DFT results

| crystal | space group | system | functional | remark | result | experiment |
|---|---|---|---|---|---|---|
| hexagonal Rh₃Cu₂Pd | P6̄2m, no. 189 | - | DFT-LDA | doubtful: it includes the strain energy of another functional's geometry | enthalpy of formation 0.2 eV/atom | - |
| CoNiSi₂ | - | thin film exposing the (010) face, about 12 Å thick (on the ordered crystal's own axes), with Ru for the outermost Co | PW91 | - | density of states within about 0.2 eV of the Fermi energy 0.367 states/eV per atom | - |
| trigonal Hf₂SeTe₃ | P3m1, no. 156 | - | DFT-LDA | - | density of states within about 0.4 eV of the Fermi energy 0.439 states/eV per atom | - |
| cubic Zn₄SeS₃ | P4̄3m, no. 215 | - | AM05 | - | average volume per atom 21 Å³/atom | - |
| monoclinic Pb₃Sn₂S₄Se | Cm, no. 8 | Sb atom occupying a Sn lattice site (SbSn) (next to 3 S and 3 Se), 1 in 6 | DFT (PBE) | - | lattice parameter along the a axis 7.296 angstrom; b 4.177 angstrom; c 17.71 angstrom; average nearest-neighbor distance at the 6-coordinate dopant site 2.878 angstrom; change in cell volume per atom -0.407 % | - |
| L12 hafnium trialuminide(111) | Pm3̄m, no. 221 | 21.1 Å film | DFT (PBE) | - | E_vac − EF 4.4 eV | - |
| breithauptite (nickel antimonide) | - | (112̄0) surface plane, 3.9 Å film | DFT (PBE) | - | calculated band gap 0.0 eV | - |
| orthorhombic germanium monoselenide | - | nanosheet, 4 layers | DFT-LDA | - | VBM depth below vacuum 4.9 eV | GeSe (orthorhombic (GeS-type, Pnma)): ionisation energy 5.47 eV (photoemission) |
| rhombohedral InAlAsSb(112̄0) | R3m, no. 160 | 5.9 Å film | DFT-LDA | - | calculated band gap 0.0 eV | - |
| monoclinic SbNbSe₄ | P2/m, no. 10 | nanosheet, 2 layers | PBE+D3(BJ) | - | cleaving energy 0.5 J/m² | - |
| K4PbO4 | P-1 | - | AM05 | - | calculated band gap 1.8 eV | - |
| trigonal CdZn₃O₄ | P3m1, no. 156 | P atom occupying an O lattice site (PO) (site 2 of 4), 1 in 16 | PBE+D3(BJ) | doubtful: it includes the strain energy of another functional's geometry | ΔE_sub 4.3 eV | - |